GGA-PBEsol run on InMnO3 (P63/mmc), spins alternating (0001) planes finished: magnetic moment per atom = 0.00 Bohr magnetons per atom
DFT-LDA run on Cd1 S4 Sc2 (Aem2) finished: E − E(I-4 ordering) = 11.25 meV atom⁻¹
PET-OMat-S (machine-learned potential) run on cuprite (Cu2O) (remark: without LO-TO splitting) finished: highest phonon wavenumber at q = 0 (without LO–TO splitting) = 618 cm⁻¹; vs experimental value: highest zone-centre phonon = 605 cm⁻¹ (cuprite, single crystal, infrared reflectance with Kramers-Kronig transformation)
vdW-DF-cx run on Al2 N1 P1 (R3m), biaxial ε_∥ = -2.4%, (0001) plane finished: ΔE vs. the undeformed cell = 11.38 meV atom⁻¹, half-trace of the in-plane stress tensor (compression negative) = -5.276 GPa
GFN1-xTB (tight binding) run on In3BP4 (P-43m) finished: volume per atom = 22.4 Å³ per atom
RPBE run on F4 Na1 Sb1 (R-3m) finished: formation energy from the elements = -2.31 eV/atom
GGA-PBE run on Nb1 W1 (R-3m), pressurized to 12 GPa finished: volume per atom = 16.6 Å³ per atom
PET-OMat-S (machine-learned potential) run on Ni4 O5 Zn1 (Immm), biaxial ε_∥ = -0.75%, (001) plane finished: volume per atom = 9.5 Å³ per atom